Simulation summary

Task: estimate the PBE+D3(BJ) result for InGaSSe (space group P-6m2) (-0.75% biaxial strain in the (0001) plane).
Answer: strain normal to the (0001) plane 0.520 %

Task: estimate the PBEsol result for ordered Ta0.4Nb0.6N (space group Immm, No. 71).
Answer: formation energy -1.18 eV per atom

Q: What does PET-OMAD-S (machine-learned potential) give for TiNbN2 (space group P-6m2, No. 187)?
A: The bulk modulus is 272 GPa.

Task: estimate the PBEsol result for L12 YAl3.
Answer: elastic constant C44 67.44 GPa, Poisson's ratio (Hill average) 0.182, longitudinal speed of sound in a polycrystal 6.708 km/s, transverse speed of sound in a polycrystal 4.181 km/s and elastic Debye temperature 515.6 K

Task: estimate the PBE result for CoPtPdNi (space group Pm, No. 6) (+0.5% biaxial strain in the (001) plane).
Answer: net magnetic moment 0.84 μB per atom

Task: estimate the PBE result for a sheet of HfSnSe4 (+2% uniaxial strain along a shortest lattice vector) (remark: doubtful).
Answer: energy relative to the unstrained cell 2.885 meV/atom

Task: estimate the PBEsol result for Hg6SSe5 (space group P3m1, No. 156).
Answer: formation energy -0.20 eV per atom

Task: estimate the LDA result for Ba2ZrTiO6 (space group Fm-3m) (+1.5% biaxial strain in the (001) plane, other dimensions held).
Answer: computed band gap 2.22 eV
As measured, unstrained Ba2ZrTiO6 (alloy, Pm-3m) has a band gap of 3.3 eV (diffuse reflectance).

Q: What does PBE+D3(BJ) give for ZnSn3O4 (space group I4mm, No. 107) (+1% uniaxial strain along [001])?
A: The computed band gap is 1.27 eV.

Task: estimate the r²SCAN result for ordered CaI0.25Br1.75 (space group Cm, No. 8).
Answer: mean electron effective mass 0.77 electron masses

Task: estimate the r2SCAN+SOC result for MgHgZnTe3 (space group Cm, No. 8) (remark: doubtful: it includes the strain energy of another functional's geometry).
Answer: energy relative to the P3m1 order with 33% unlike pairs 0.572 meV/atom

Q: What does PBE give for CaSnMoO6 (space group P312, No. 149)?
A: The computed band gap is 2.06 eV.